First-principles data

Compound & Symmetry & System & Method & Remark & Result & experiment \\
\hline
cubic NiVSi & No. 216 & - & WC & - & D(E) averaged from about 0.2 eV below to about 0.2 eV above E$_{F}$ 1.319 states/eV per atom; average Fermi velocity 1.442 10⁵ m/s; degree of spin polarisation around E$_{F}$ 78.42 %; largest single-site spin moment (m$_{max}$) 0.692 Bohr magnetons & - \\
trigonal Hg$_{6}$S$_{5}$Se & No. 156 & - & Stillinger-Weber (force field) & without LO-TO splitting & maximum zone-center phonon frequency (no LO-TO splitting) 347 cm^-1 & - \\
hexagonal PbZnPd$_{4}$ & No. 187 & - & PET-OMat-S (machine-learned potential) & - & bulk modulus K 126 GPa & - \\
Ga4TeSe3 & P3m1 & +1% biaxial strain in the (0001) plane & PBE+D3(BJ) & - & total energy per atom referenced to zero strain 1.480 meV per atom; mean in-plane stress (negative in compression) 0.978 GPa & - \\
hexagonal La$_{2}$BeSb$_{2}$S & No. 187 & - & r2SCAN & - & volume per atom 35 Å³/atom & - \\
orthorhombic In$_{3}$Sc$_{2}$YN$_{6}$ & No. 44 & - & PBEsol & - & heat of formation -0.9 eV per atom & - \\
6H-ZnS & - & starting from P63mc structure 1 & PBEsol & - & bulk modulus K 79 GPa & ZnS (zincblende, F-43m): bulk modulus = 76.9 GPa (experimental value quoted from literature) \\
Ga$_{2}$In$_{2}$Se$_{3}$Te & - & freestanding sheet, biaxial in-plane strain ε = +3% & r2SCAN & - & calculated band-gap energy 1.5 eV & - \\
monoclinic AlInO$_{3}$ & No. 8 & +1.6% (010) biaxial strain & HSE06@PBE & - & calculated smallest direct gap 3.550 eV & - \\
hexagonal ZrC & No. 194 & P = 15 GPa & PBE & - & volume per atom 12 Å³/atom & ZrC (Fm-3m) at ambient pressure: volume = 12.98 Å³/atom (298 K, diffraction) \\
trigonal Zn$_{3}$SeTe$_{2}$ & No. 156 & - & PBEsol & - & volume per atom 26 Å³/atom & - \\
trigonal Nb$_{2}$TaC$_{3}$ & No. 164 & - & PET-MAD-S 1.6 (machine-learned potential) & - & G$_{VRH}$ 130.0 GPa; VRH-averaged elastic modulus E 329.8 GPa; elastic stiffness constant C$_{11}$ 403.5 GPa; elastic stiffness constant C$_{12}$ 129.2 GPa; elastic stiffness constant C$_{13}$ 180.6 GPa; elastic stiffness constant C$_{33}$ 352.9 GPa & - \\
cubic As$_{2}$Pb$_{2}$O$_{7}$ & No. 227 & - & AM05 & doubtful: it includes the strain energy of another functional's geometry & heat of formation -1.0 eV per atom & - \\
trigonal LuAlO$_{3}$ & No. 156 & - & PBEsol & - & volume per atom 11 Å³/atom & - \\
vacancy-ordered double perovskite Cs$_{2}$TeCl$_{6}$ & No. 225 & - & GW (G0W0 from PBE) & - & calculated band-gap energy 4.3 eV & optical gap = 3.15 eV (powder, 300 K, UV-vis absorption) \\
B3 MgTe & - & - & HSE06 & - & calculated smallest direct gap 3.235 eV & band gap = 3.6 eV \\
rhombohedral Cr$_{2}$S$_{3}$ & No. 148 & at the lattice parameters of Cr$_{2}$Se$_{3}$ & PBE & - & average nearest-neighbor distance ⟨d$_{NN}$⟩ 2.455 angstrom; average of the 4 shortest interatomic distances from the S site 2.498 angstrom & - \\
tetragonal Ba$_{3}$Ge$_{2}$ & No. 96 & - & HSE06 & - & calculated smallest direct gap 0.922 eV & - \\
monoclinic CoCrSi$_{6}$As$_{6}$ & No. 4 & - & PBE & - & largest single-site spin moment (m$_{max}$) 2.620 Bohr magnetons & - \\
tetragonal ordered MgS$_{0.5}$Se$_{0.5}$ & No. 123 & -1.5% [110] uniaxial strain & HSE06@PBE & - & calculated band-gap energy 3.1 eV & - \\
HfPtSe4 & P2/m & +3% biaxial strain in the (100) plane, other dimensions held & PBE+D3(BJ) & - & total energy per atom referenced to zero strain 15.52 meV per atom; mean in-plane stress (negative in compression) 3.665 GPa & - \\
CuMnSb & I-4m2 & - & PBEsol & - & cell length a 4.240 angstrom; cell parameter along the c axis 5.950 angstrom; mass density 7.460 g/cm³; average nearest-neighbor distance ⟨d$_{NN}$⟩ 2.590 angstrom & - \\
orthorhombic VNbTi$_{2}$O$_{8}$ & No. 47 & - & PBEsol & - & cell length a 2.944 angstrom; cell parameter along the b axis 6.530 angstrom; cell parameter along the c axis 6.596 angstrom; mass density 4.813 g/cm³; average nearest-neighbor distance ⟨d$_{NN}$⟩ 1.960 angstrom & - \\
GaN & - & -2% (0001) biaxial strain & Stillinger-Weber (force field) & - & total energy per atom referenced to zero strain 12.00 meV per atom; mean in-plane stress (negative in compression) -8.563 GPa & - \\
MgO & - & freestanding sheet & PBEsol & - & maximum phonon frequency at Γ (simulation cell) 652.2 cm^-1 & - \\
Pt8In2Te & P4/mmm & - & PBE & - & calculated band-gap energy 0.0 eV & - \\
orthorhombic AlInZnO$_{4}$ & No. 74 & - & MACE-MPA-0+D3(BJ) (machine-learned potential) & - & heat of formation -2.2 eV per atom & - \\
LiCrPBr & P3m1 & +4.5% biaxial strain in the (0001) plane & PBEsol & - & cell length a 3.678 angstrom; cell parameter along the c axis 6.287 angstrom; mass density 3.829 g/cm³; average nearest-neighbor distance ⟨d$_{NN}$⟩ 2.554 angstrom; smallest first-neighbour distance of lithium 2.656 angstrom; lattice strain Δd/d$_{0}$ of the (0001) planes -2.909 % & - \\
rock salt PbSe & - & +1% (111) biaxial strain & PBE & - & harmonic mean of the directional hole effective masses 0.137 mₑ; total energy per atom referenced to zero strain 1.247 meV per atom; mean in-plane stress (negative in compression) 0.679 GPa & unstrained PbSe (Fm-3m): hole mass = 0.34 m_e (weighted average) \\
monoclinic CrMo$_{2}$Ta$_{3}$N$_{6}$ & No. 12 & -0.75% (001) biaxial strain & PBE & - & D(E) averaged from about 0.4 eV below to about 0.4 eV above E$_{F}$ 0.382 states/eV per atom; total energy per atom referenced to zero strain 2.549 meV per atom; mean in-plane stress (negative in compression) -4.985 GPa & - \\
cubic ScZr$_{3}$ & No. 221 & +2.25% shear, axes [110] and [001] & PBE & - & average nearest-neighbor distance ⟨d$_{NN}$⟩ 3.178 angstrom; smallest first-neighbour distance of scandium 3.178 angstrom; maximum distance from Sc to its first-shell neighbors 3.229 angstrom & - \\
HfTiO4 & P-4m2 & at 9 GPa & r2SCAN & doubtful & harmonic mean of the directional hole effective masses 1.160 mₑ & - \\